At the PBEsol level, SbInSe$_{3}$ [P2$_{1}$/m] shows an elastic Debye temperature of 194.6 K.
At the PBEsol level, CdBeSeTe [P3m1] shows a formation energy of -0.41 eV per atom.
According to HSE06, SnNiLa$_{2}$ [R3m] has a volume of 26.6 Å³ per atom.
According to PET-OMAD-S (machine-learned potential), Ba$_{3}$SrS$_{4}$ [P4/mmm] (remark: without LO-TO splitting) has a highest zone-center phonon of 244 cm⁻¹.
At the PBEsol level, AuLaO$_{2}$ [R-3m] (remark: without LO-TO splitting) shows a highest zone-center phonon of 642 cm⁻¹.
According to r2SCAN, Si$_{2}$GeGa [Cm] has a mean distance from the Ga site to its 8 nearest neighbours of 2.872 Å.
According to HSE06, PdPtRuNb [Pmmm] has a volume of 14.8 Å³ per atom.
According to HSE06, Co$_{4}$NbTa$_{3}$Ge$_{4}$ [P-43m] has a theoretical band gap of 1.74 eV.
At the rVV10 level, AgCaSeCl [R-3m] shows an elastic constant C13 of 29.94 GPa, an elastic constant C33 of 31.60 GPa, an elastic constant C44 of 23.06 GPa and a Poisson's ratio (Hill average) of 0.310.
According to HLE17, Cu$_{2}$Lu$_{2}$Sr$_{2}$Se$_{3}$S$_{3}$ [Cm] (+3% [010] uniaxial strain) has a theoretical smallest direct gap of 2.467 eV.
At the r2SCAN+rVV10 level, half-Heusler TaFeSb [F-43m] (+1.6% biaxial strain in the (111) plane) shows an energy relative to the unstrained cell of 8.484 meV/atom and a mean in-plane stress, positive in tension of 4.872 GPa.
According to PET-MAD-S 1.6 (machine-learned potential), K$_{3}$FrF$_{4}$ [Cmmm] has a bulk modulus of 32 GPa.
At the HISS+SOC level, Ga$_{2}$Ir$_{3}$B [Pmm2] shows a density of states within about 0.2 eV of the Fermi level of 0.191 states/eV per atom.
According to r2SCAN, IrSnTe [P21/c] (on the lattice of IrSnSe) has a mean distance to the nearest neighbour of 2.558 Å and a mean distance from the Te site to its 4 nearest neighbours of 2.608 Å.
At the PBEsol level, B2 ruthenium monoaluminide (-4.5% [111] uniaxial strain, lateral dimensions fixed) shows a lowest optical phonon at the zone centre (negative if imaginary) of 326.5 cm⁻¹, a resistivity from phonons at 300 K (in the basal plane) of 6.063 μΩ cm, a resistivity from phonons at 300 K (along c) of 5.687 μΩ cm, an electron-phonon coupling constant λ of 0.348 and an electrons' mean free path at 300 K of 9.754 nm. In experiments on unstrained RuAl (Pm-3m), the resistivity is 14.3 μΩ cm (polycrystal, 300 K, van der Pauw).
According to HSE06, Zr$_{3}$Sc [P-6m2] has an elastic Debye temperature of 343.3 K.
According to PBEsol, FeRhPt4 [Amm2] has a bulk modulus of 262 GPa.
According to PBEsol, In2GaAl2N5 [R3m] has an elastic constant C13 of 89.24 GPa, an elastic constant C33 of 355.9 GPa, an elastic constant C44 of 64.46 GPa, a Poisson's ratio (Hill average) of 0.295, a Vickers hardness (empirical estimate) of 11.90 GPa and a longitudinal speed of sound in a polycrystal of 6.963 km/s.
According to HSE06, Sb2O5 [C2/c] has a theoretical band gap of 2.43 eV. In experiments on Sb2O5 (phase not stated), the band gap is 3.0 eV (anodic passive film on the metal).
At the MS-PBEl level, HfYN$_{2}$ [R-3m] shows a theoretical band gap of 0.00 eV.
At the r2SCAN level, Cs3RbAu2P2 [Pm] (remark: doubtful) shows a static dielectric constant of 14.2.
According to r2SCAN-L, Ge$_{3}$Si$_{7}$ [R3m] (+1.5% biaxial strain parallel to (0001), zero out-of-plane strain) has a theoretical smallest direct gap of 1.076 eV.
According to HSE06, Pd$_{2}$B [Pnnm] (+1% [001] uniaxial strain) has a volume of 12.6 Å³ per atom. In experiments on unstrained Pd2B (Pnnm), the volume is 12.47 Å³/atom (diffraction).
At the r2SCAN level, Ca$_{3}$SrGe$_{4}$ [Cm] (-2% [100] uniaxial strain) shows a lowest optical phonon at the zone centre (negative if imaginary) of 92.40 cm⁻¹.
According to PBEsol, sodium sulfhydrate [P2$_{1}$/m] (keeping the NaHSe lattice) has a theoretical band gap of 2.78 eV.
According to PET-OMat-S (machine-learned potential), LaAgGa2Al [I-4m2] has a lowest optical phonon at the zone centre (negative if imaginary) of 58.37 cm⁻¹.
According to PBEsol, MoRu2Ni [P-6m2] has an elastic Debye temperature of 462.1 K.
At the r2SCAN level, antifluorite dipotassium monosulfide shows a volume of 33.9 Å³ per atom. In the lab, it shows a volume of 33.65 Å³/atom (diffraction).
At the GAM level, NiPd2O4 [Cmmm] shows a volume of 12.5 Å³ per atom.
At the PBEsol level, AlScMnS$_{2}$Se$_{2}$ [P1] (remark: doubtful) shows a hole mass (harmonic mean over directions) of 1.940 m_e.
According to HSE06, PbGeSi$_{2}$O$_{8}$ [Immm] has a theoretical band gap of 3.39 eV.
According to r2SCAN, NbYSe$_{4}$ [C2/c] has a volume of 24.9 Å³ per atom.